Calculated properties

r2SCAN+rVV10 predicts that Cl6 Ra1 Te1 (space group R-3m) has a volume per atom of 29 Å³/atom.
r2SCAN gives Ge1 Tc1 (space group P213) a volume per atom of 14 Å³/atom.
r2SCAN gives Be1 Ca2 Pt2 (space group Immm) a volume per atom of 20 Å³/atom.
r2SCAN+rVV10 gives CsBeH3 (space group Pmmn) a volume per atom of 17 Å³/atom.
r2SCAN predicts that Al2 Ca1 Cu2 (space group I4/mmm) has a volume per atom of 18 Å³/atom.
r2SCAN predicts that potassium scandium diphosphate (space group R3m) has a volume per atom of 15 Å³/atom. In the lab, KScP2O7 (P21/c) shows a volume of 14.15 Å³/atom (293 K, diffraction).
r2SCAN predicts that Ir1 Y1 (space group P213) (nonmagnetic calculation) has a volume per atom of 21 Å³/atom. Experimentally, Ir1 Y1 (Pm-3m) has a volume of 19.65 Å³/atom (diffraction).
r2SCAN predicts that BaRhP (space group P213) has a volume per atom of 23 Å³/atom.
r2SCAN gives SrPdHg2 (space group Cmcm) a volume per atom of 24 Å³/atom.
r2SCAN gives As2 Cu1 Li2 Sm1 (space group P63mc) a volume per atom of 19 Å³/atom.
r2SCAN predicts that Lu3MgRu2 (space group P4/mmm) has a volume per atom of 21 Å³/atom.
r2SCAN gives Cs2 O4 Os1 (space group P21/c) a volume per atom of 23 Å³/atom.